Computed values

DFT-HSE06 run on AlInZn3Se6 (space group R3), +3% (0001) biaxial strain finished: cell volume per atom = 26 Å^3/atom
r2SCAN+D3(BJ) run on C5H6N2O4 (space group P-1), +3% (010) biaxial strain finished: cell volume per atom = 10 Å^3/atom; vs experimental value: unstrained C5H6N2O4 (P-1): volume = 9.88 Å³/atom (293 K, diffraction)